TiSnS4 (space group #164), +2.4% biaxial strain in (0001), no Poisson relaxation / PBE+D3(BJ) / energy relative to the unstrained cell: 11.35 meV/atom / mean in-plane stress, positive in tension: 3.693 GPa
GeSi3O8 (space group #71), +3% shear deformation between [010] and [001] / DFT-PBE / mean distance to the nearest neighbour: 1.795 Å / shortest distance from Si to its first shell of neighbours: 1.778 Å / longest distance from Si to its first shell of neighbours: 1.899 Å
PbBi (space group P4/mmm) / DFT-PBE / energy of formation: 0.04 eV per atom
14H-SiC, +0.75% (10-10) biaxial strain / PBE+D3 / mean electron mass: 0.47 electron masses [expt.: unstrained SiC (phase not stated): electron mass 0.6 m_e]
VOCl (space group Pmmn), +2.25% biaxial strain in the (001) plane / rVV10 / volume: 16.7 Å³ per atom [expt.: unstrained VOCl (Pmmn): volume 16.44 Å³/atom (diffraction)]
TiSi (space group #65), +2.25% biaxial strain in (001), no Poisson relaxation / DFT-r2SCAN / theoretical band gap: 0.00 eV [expt.: unstrained TiSi (Pnma): band gap 0 eV (metallic, no gap)]
MgZnSi2O6 (space group #146) / DFT-PBE / energy of formation: -2.43 eV per atom
ScInN2 (space group #156), +3.6% (0001) biaxial strain / DFT-PBE / theoretical smallest direct gap: 1.052 eV